1. orthorhombic barium yttrium gallium telluride (Ba2YGaTe5) [Cmc21]: HSE06 calculated Eg^dir 1.17 eV; vs lab value: band gap 1.08 eV (powder, diffuse reflectance)
2. monoclinic sodium barium copper sulfide (NaBa2Cu3S5) [C2/m], at the r2SCAN geometry: HSE06 calculated Eg^dir 2.07 eV
3. rhombohedral NaInO2 (sodium indate) [R-3m]: r2SCAN0 calculated Eg^dir 4.94 eV; vs lab value: band gap 3.9 eV (rhombohedral delafossite, powder, diffuse reflectance spectroscopy)
4. orthorhombic PbVO3Cl [Pnma]: r2SCAN+rVV10 calculated Eg^dir 2.39 eV; vs lab value: band gap 2.25 eV (powder, diffuse reflectance)
5. monoclinic Na6Si3OS8 [P21/c]: SCAN calculated Eg^dir 4.16 eV
6. orthorhombic Ba3Dy2P4S16 [Pbcn], at the r2SCAN geometry: r2SCAN0 (remark: 4f levels left out) calculated Eg^dir 4.35 eV
7. tetragonal Nd10OSe14 [I41/acd]: r2SCAN+rVV10 (remark: 4f levels left out) calculated Eg^dir 1.75 eV
8. dimorphite (As4S3) [Pnma]: r2SCAN0 calculated Eg^dir 3.90 eV
9. orthorhombic PbBiO2Cl [Cmcm]: r2SCANh calculated Eg^dir 3.21 eV; vs lab value: optical gap 2.45 eV (at an unstated temperature, by diffuse reflectance, on a powder)
10. ZrSe3 [P21/m], on the r2SCAN+rVV10 structure: an optimally tuned hybrid with spin-orbit coupling calculated Eg^dir 1.43 eV
11. tetragonal K2Ce(PO4)2 [I41/amd], at the r2SCAN geometry: CAM-B3LYP calculated Eg^dir 6.31 eV; vs lab value: K2Ce(PO4)2 (P21/c): band gap 2.46 eV (optical absorption)
12. monoclinic Pb5S2I6 [C2/m], cell and ions relaxed in r2SCAN+rVV10: DD-r2SCANH with spin-orbit coupling calculated Eg^dir 2.31 eV; vs lab value: optical gap 2.0 eV (approximate value, reflection spectra)
13. K2AgIn3Se6 [C2/c]: HSEsol calculated Eg^dir 2.05 eV
14. 1T-ZrSe2 [P-3m1], on the r2SCAN+rVV10 structure: r2SCAN0 calculated Eg^dir 2.68 eV; vs lab value: smallest direct gap 1.61 eV
15. KCu3S2 [C2/m]: RPBE calculated Eg^dir 0.55 eV; vs lab value: band gap 1.46 eV (powder, UV-vis absorption)
16. tetragonal CdMoTeO6 (cadmium telluromolybdate) [P-421m]: B3LYP calculated Eg^dir 5.03 eV; vs lab value: band gap 3.59 eV (tetragonal)